{"formula": "ZnIr4Sc3", "sg": "#166", "xc": "r2SCAN", "atomic volume [A^3/atom]": 15.8}
{"formula": "ScTiCo2", "sg": "P4/mmm", "xc": "r2SCAN", "atomic volume [A^3/atom]": 14.3}
{"formula": "UFr2I6", "sg": "#225", "xc": "r2SCAN+U", "atomic volume [A^3/atom]": 49.7}
{"formula": "Ca3Pt2Al2", "sg": "Pbcm", "xc": "r2SCAN", "atomic volume [A^3/atom]": 22.9}
{"formula": "Pt3NiGe4", "sg": "#6", "xc": "r2SCAN", "atomic volume [A^3/atom]": 15.7}
{"formula": "BeRb4As2", "sg": "#166", "xc": "r2SCAN+rVV10", "atomic volume [A^3/atom]": 37.6}
{"formula": "C6H8N2O2", "sg": "#14", "xc": "r2SCAN+rVV10", "atomic volume [A^3/atom]": 8.3, "measured": "volume = 8.64 Å³/atom (173 K, diffraction)"}
{"formula": "C8H7O2RbTe", "sg": "#14", "xc": "r2SCAN+rVV10", "atomic volume [A^3/atom]": 12.6}
{"formula": "Y2CS", "sg": "#160", "xc": "r2SCAN", "atomic volume [A^3/atom]": 19.2}
{"formula": "Mo3Ca2O8", "sg": "#186", "xc": "r2SCAN+U", "atomic volume [A^3/atom]": 13.8}
{"formula": "DyHBr2", "sg": "#160", "xc": "r2SCAN+rVV10", "atomic volume [A^3/atom]": 21.9}
{"formula": "UHgKBr6", "sg": "#163", "xc": "r2SCAN+U", "atomic volume [A^3/atom]": 42.5}